DFT results

[an optimally tuned hybrid (PBE-based)] Tl2InBr3 (Cmcm): tuned share of exact exchange at short range = 37.7 %, spread of the Wannier function that it's tuned on = 2.45 Å²
[r2SCAN] RbKTlGa2 (I4/mmm): volume = 31.2 Å³ per atom
[PBE] CuSnF₆ (P1̄): energy of formation = -2.08 eV per atom
[HSE06] K₂Na₂PdH₄ (I4mm): calculated least direct gap = 1.68 eV
[r2SCAN] KFeCr₂O₈ (C2/m): largest atomic moment = 3.83 μB, magnetisation = 0.00 T, lead of parallel spins over the best other order = -18 meV per magnetic atom
[r2SCAN] MoFeB₂ (Pnma): net moment = 0.00 μB per atom
[r2SCAN+U] Ba₂Fe₂O₅ (dibarium ferrite) (Cmcm): calculated band gap = 1.29 eV
[r2SCAN+rVV10] anti-Ruddlesden–Popper Ba₄As₂O (I4/mmm): energy of formation = -1.80 eV per atom
[HSE06+D3] LuBi₃O₄Se₂ (P4mm): calculated band gap = 1.70 eV
[PBE] Ba₂ZnAs₂ (Ibam): volume = 31.1 Å³ per atom [lab value: volume 30.14 Å³/atom (200 K, diffraction)]
[DD-r2SCANH with spin-orbit coupling] Lu2GeO5 (C2/c): calculated band gap = 6.89 eV
[r2SCAN] K₄IrO₃Te (P4₂/mmc): energy of formation = -1.17 eV per atom
[r2SCAN] FeAu (P4/mmm): largest atomic moment = 3.21 μB, magnetisation = 1.21 T, size of the spin polarisation at Fermi level = 51 %, lead of parallel spins over the best other order = 47 meV per magnetic atom [lab value: FeAu (P4/mmm): ordered moment 2.5 μB (film, for Fe)]
[PBE] Ti₃Si₄Sb₂ (Cmcm): energy of formation = -0.51 eV per atom
[r2SCAN] BaFeNiAs₂ (P4/nmm): density = 6.40 g/cm³, energy above competing phases = 8 meV/atom, cohesive energy = 4.13 eV/atom, states at Fermi level = 0.55 per eV per atom
[r2SCAN] K₂CaH₄ (I4/mmm): density = 1.48 g/cm³, energy above competing phases = 28 meV/atom
[r2SCAN+rVV10] SnP₂S₆ (R3): density = 3.04 g/cm³, energy above competing phases = -48 meV/atom, cohesive energy = 3.60 eV/atom
[r2SCAN] AcCoH₆ (R3̄m): density = 6.54 g/cm³, energy above competing phases = -153 meV/atom, cohesive energy = 3.27 eV/atom
[HSE06] LiMnAs (P4/nmm): net moment = 0.00 μB per atom
[r2SCAN+U] CrO(SO₄) (P1̄): largest atomic moment = 2.12 μB, magnetisation = 0.29 T, lead of parallel spins over the best other order = 0.4 meV per magnetic atom
[HSE06] Lu3O4Cl (P4/mmm): volume = 16.2 Å³ per atom
[PBE] LaBr (lanthanum monobromide) (Pm3̄m): energy of formation = -1.09 eV per atom
[r2SCAN] LiCo2Se2 (I4/mmm): volume = 18.0 Å³ per atom
[r2SCAN+U] FeO2 (P42/mnm): largest atomic moment = 3.28 μB, magnetisation = 0.00 T, lead of parallel spins over the best other order = -101.2 meV per magnetic atom
[PBE] La5Cu3O11 (P4/mmm): energy of formation = -2.41 eV per atom
[r2SCAN+rVV10] V₂Co₂GaSb (I4̄2d): net moment = 0.00 μB per atom
[r2SCAN+rVV10] NiVF6 (R-3): volume = 11.4 Å³ per atom
[PBE] ThAs₂O₇ (C2/c): volume = 20.8 Å³ per atom
[r2SCAN with spin-orbit coupling] PbPt₂I₆ (P1̄): band gap with spin-orbit coupling in r2SCAN = 0.75 eV
[r2SCAN+rVV10] ordered Hg₀.₅Cd₀.₂₅Zn₀.₂₅Se (I4̄2m): density = 6.87 g/cm³, energy above competing phases = 20 meV/atom, cohesive energy = 2.41 eV/atom
[spin-polarised G0W0 from r2SCAN] MnCr₂O₄ (manganese(II) chromite) (Fd3̄m): margin from the conduction edge up to the lowest empty d level by G0W0 from r2SCAN = 0.00 eV
[r2SCAN] Pr2Tc3O9 (P-3c1): energy of formation = -2.38 eV per atom